Calculated properties

Formula; Symmetry; Case; Functional; Remark; Result; expt.
tetragonal In4BiSb2Se; I-42m; +2% (100) biaxial strain; DFT-r2SCAN; -; "c lattice constant 13.43 Å; density ρ 5.651 g/cm3; average nearest-neighbour interatomic distance 2.836 Å; minimum distance from Se to its nearest neighbors 2.802 Å; maximum first-shell bond length around selenium 2.802 Å; ε_zz (z normal to the (100) plane) -2.581 %"; -
rhombohedral GeNH6F; R3m; -; r2SCAN+D3(BJ); doubtful; c lattice constant 14.95 Å; -
tetragonal SrCu2Te2; I4/mmm; ε_[100] = +1.2%, uniaxial; DFT-HSE06; -; "c lattice constant 14.12 Å; density ρ 6.258 g/cm3; average nearest-neighbour interatomic distance 2.844 Å; minimum distance from Cu to its nearest neighbors 2.678 Å; maximum first-shell bond length around copper 2.971 Å; average transverse strain -0.209 %"; -
Li2CdSiSe4; I-4; -1.6% uniaxial strain along [100]; DFT-HSE06; -; "c lattice constant 11.20 Å; density ρ 4.031 g/cm3; average nearest-neighbour interatomic distance 2.396 Å; minimum distance from Si to its nearest neighbors 2.278 Å; maximum first-shell bond length around silicon 2.279 Å; average transverse strain 0.548 %"; -
rhombohedral CdSnGe2O6; R3; -; r2SCAN+rVV10; doubtful: two programs disagree under rVV10; "c lattice constant 18.17 Å; ⟨d⟩ from the Cd site to its 3 NNs 2.146 Å"; -
tetragonal Sc2TiIn3; P4/mmm; -; DFT-r2SCAN; doubtful: two programs disagree under PBEsol; c lattice constant 13.10 Å; -
tetragonal VPd2Au; P4/mmm; ε_[100] = +1.5%, uniaxial; DFT-r2SCAN; -; "c lattice constant 7.832 Å; density ρ 12.63 g/cm3; average nearest-neighbour interatomic distance 2.674 Å; minimum distance from Au to its nearest neighbors 2.759 Å; maximum first-shell bond length around gold 2.911 Å; average transverse strain -0.470 %"; -
rhombohedral BaPdCuGa; R3m; -; DFT-r2SCAN; doubtful: two programs disagree under PBEsol; c lattice constant 16.85 Å; -
tetragonal Mg3ZnO4; P4/mmm; ε_[100] = -1.5%, uniaxial; DFT-r2SCAN; -; "c lattice constant 8.473 Å; density ρ 4.515 g/cm3; average nearest-neighbour interatomic distance 2.094 Å; minimum distance from O to its nearest neighbors 2.091 Å; maximum first-shell bond length around oxygen 2.146 Å; average transverse strain 0.326 %"; -
trigonal Al4B2As3Sb3; P3m1; -; DFT-r2SCAN; doubtful: two programs disagree under PBEsol; c lattice constant 19.95 Å; -
trigonal Ba3SrNb2O9; P-3m1; -1.5% (10-10) biaxial strain; DFT-HSE06; -; "c lattice constant 7.576 Å; density ρ 5.990 g/cm3; average nearest-neighbour interatomic distance 2.153 Å; minimum distance from O to its nearest neighbors 1.875 Å; maximum first-shell bond length around oxygen 2.147 Å; ε_zz (z normal to the (10-10) plane) 1.051 %"; -
monoclinic dicopper selenide; C2/m; -; rVV10; doubtful; c lattice constant 6.954 Å; -
orthorhombic monobromosilane; Cmc21; at p = 4 GPa; HSE06+D3; doubtful: two programs disagree under rVV10; c lattice constant 8.044 Å; -
rhombohedral SrAg4Sb2; R-3m; ε_[11-20] = +3%, uniaxial; DFT-r2SCAN; -; "c lattice constant 25.23 Å; density ρ 7.611 g/cm3; average nearest-neighbour interatomic distance 2.905 Å; minimum distance from Sr to its nearest neighbors 3.372 Å; maximum first-shell bond length around strontium 3.847 Å; average transverse strain -1.013 %"; unstrained SrAg4Sb2 (trigonal CaCu4P2-type, R-3m): a = 4.74, c = 25.029 Å (hexagonal setting, X-ray diffraction)
HGaO2; R3m; -; DFT-r2SCAN; doubtful: two programs disagree under PBEsol; c lattice constant 13.61 Å; -
rhombohedral K2PbSe2O8; R-3m; -2.4% (11-20) biaxial strain; DFT-r2SCAN; -; "c lattice constant 20.64 Å; density ρ 4.913 g/cm3; average nearest-neighbour interatomic distance 1.860 Å; minimum distance from O to its nearest neighbors 1.635 Å; maximum first-shell bond length around oxygen 1.652 Å; ε_zz (z normal to the (11-20) plane) 2.222 %"; unstrained K2PbSe2O8 (R-3m): a = 5.706, c = 21.134 Å (298 K, powder X-ray diffraction)